DFT results

With GGA-PBE, we obtain for NaAg2SbS4 in I-42m, tetragonal (at 2 GPa) a unit-cell edge length a of 6.185 angstrom, a c-axis lattice parameter of 10.36 angstrom, a mass per unit volume of 4.097 g/cm³, a mean nearest-neighbour distance of 2.462 angstrom, a d_min(Ag–first shell) of 2.524 angstrom and a longest Ag bond length in the first coordination shell of 2.524 angstrom.
With GGA-PBE, we obtain for Mg2SSe in R-3m, rhombohedral a theoretical VBM–CBM gap of 1.95 eV.
Calculations on GeTiO4 in Cmmm, orthorhombic (on the lattice of GeSiO4) with GW (G₀W₀@LDA) yield a theoretical lowest direct bandgap of 3.420 eV.
With GGA-PBEsol, we obtain for Ga4NPAs2 in Amm2, orthorhombic a unit-cell edge length a of 3.764 angstrom, a cell parameter along the b axis of 7.539 angstrom, a c-axis lattice parameter of 10.65 angstrom, a mass per unit volume of 5.204 g/cm³ and a mean nearest-neighbour distance of 2.194 angstrom.
With LDA, we obtain for Ta2NbN3 in P-6 (-0.5% biaxial strain in the (10-10) plane) (remark: doubtful) an electronic density of states near the Fermi level (within about 0.2 eV) of 0.107 states/eV per atom.
With HSE06@PBE, we obtain for InGaP2 in P3m1, trigonal (-2.25% biaxial strain in the (10-10) plane, other dimensions held) a theoretical lowest direct bandgap of 1.454 eV. Experimentally, unstrained InGaP2 (alloy, F-43m) has a band gap of 1.9 eV (295 K).
With PBEsol+D3(BJ), we obtain for AlB5N6 in P-62m, hexagonal (+3% uniaxial strain along [1-100]) a theoretical VBM–CBM gap of 3.68 eV.
Calculations on Ru5GeSi4 in R-3m, rhombohedral with GGA-PBEsol yield an electronic density of states near the Fermi level (within about 0.2 eV) of 0.145 states/eV per atom.
Calculations on rhombohedral CsGeI3 with GW (G₀W₀@PBE) yield a theoretical VBM–CBM gap of 0.80 eV. In experiments on it, the band gap is 1.63 eV.
Calculations on ZrBi in P63/mmc with PET-OMat-S (machine-learned potential) yield a lowest Γ-point phonon frequency excluding acoustic modes (imaginary reported as negative) of 62.57 cm^-1.
Calculations on WMoN2 in Pmm2, orthorhombic with GGA-PBEsol yield a mean atomic volume of 10.0 A^3/atom.
Calculations on HgZnSeTe in R3m (-2% biaxial strain in the (10-10) plane) with GGA-PBEsol yield a lowest Γ-point phonon frequency excluding acoustic modes (imaginary reported as negative) of 19.77 cm^-1.